We ran r²SCAN on Ga5N3As2 (R3m) (+1% biaxial strain in the (10-10) plane) and found that its average volume per atom is 15.7 Å³ per atom.

We ran r2SCAN+D3(BJ) on tetragonal barium tantalum oxide Ba2TaO4 (I4/mmm, no. 139) (under an applied pressure of 2 GPa) and found that its average volume per atom is 15.6 Å³ per atom.

When cubic TaNb2Ru intermetallic (F-43m, no. 216) is calculated with LDA, the average volume per atom is 15.9 Å³ per atom.

When rhombohedral Ca4N2HI (R-3m, no. 166) is calculated with GGA-PBEsol, the average volume per atom is 18.7 Å³ per atom.

When tetragonal Sc4SiSe3 (I4/mmm, no. 139) (uniaxial strain ε = +1% along [100]) is calculated with r²SCAN, the average volume per atom is 20.6 Å³ per atom.

We ran HISS on tetragonal ordered Cd0.2Hg0.8Se0.4Te0.6 (I-4m2, no. 119) and found that its average volume per atom is 32.2 Å³ per atom.

We ran r2SCAN+rVV10 on tetragonal V2Co3Al intermetallic (P4/mmm, no. 123) and found that its average volume per atom is 11.8 Å³ per atom.

When rhombohedral Ca4As2HI (R-3m, no. 166) is calculated with MS-B86bl, the average volume per atom is 28.0 Å³ per atom.

When orthorhombic scandium aluminum silicide ScAl2Si (Cmcm, no. 63) is calculated with SCAN, the average volume per atom is 16.9 Å³ per atom.

When orthorhombic VRh intermetallic (Cmcm, no. 63) is calculated with TM, the average volume per atom is 13.5 Å³ per atom. Experiment gives VRh (P4/mmm) a volume of 13.58 Å³/atom (diffraction).

When rhombohedral sodium barium thallium iodide NaBa2TlI6 (R3, no. 146) is calculated with r²SCAN, the average volume per atom is 49.2 Å³ per atom.

We ran r²SCAN on tetragonal ordered Cd0.5Zn0.5Se (P-4m2, no. 115) and found that its average volume per atom is 25.7 Å³ per atom.

When orthorhombic zirconium oxide Zr2O (Pnnm, no. 58) is calculated with HSE, the average volume per atom is 15.7 Å³ per atom.

When tetragonal AuHg2BSe4 (I-4, no. 82) is calculated with r²SCAN, the average volume per atom is 24.0 Å³ per atom.

When trigonal Al2B6N5P3 (P3m1, no. 156) ((0001) plane strained biaxially by -3%) is calculated with GGA-PBEsol, the average volume per atom is 8.8 Å³ per atom.

When Ga4As3Bi (P-43m) is calculated with GGA-PBEsol, the average volume per atom is 24.8 Å³ per atom.

When β-zinc molybdate (uniaxial strain ε = +1.5% along [001]) is calculated with r²SCAN, the average volume per atom is 10.9 Å³ per atom. As measured, unstrained ZnMoO4 (P-1) has a volume of 14.27 Å³/atom (diffraction).

When NaSrRhF6 (P312) is calculated with PET-MAD-S 1.6 (machine-learned potential), the average volume per atom is 15.1 Å³ per atom.

When monoclinic silver silicide Ag6Si (C2/m, no. 12) is calculated with GGA-PBEsol, the average volume per atom is 16.4 Å³ per atom.

When rhombohedral platinum iridium silicide PtIr2Si4 (R-3m, no. 166) (under an applied pressure of 3 GPa) is calculated with r²SCAN, the average volume per atom is 15.2 Å³ per atom.

We ran LDA on rhombohedral lithium yttrium selenide LiYSe2 (R-3m, no. 166) and found that its average volume per atom is 21.6 Å³ per atom.

When tetragonal strontium silver palladium germanide SrAgPdGe2 (I-4m2, no. 119) is calculated with BLYP, the average volume per atom is 22.7 Å³ per atom.

We ran r2SCAN+SOC on tetragonal ordered Hf0.75Ti0.25TaGe (I4mm, no. 107) and found that its average volume per atom is 17.9 Å³ per atom.

When cubic BAs (F-43m) (+1% biaxial strain in the (110) plane) is calculated with GFN1-xTB (tight binding), the average volume per atom is 13.3 Å³ per atom. In experiments on unstrained BAs (F-43m), the volume is 13.63 Å³/atom (diffraction).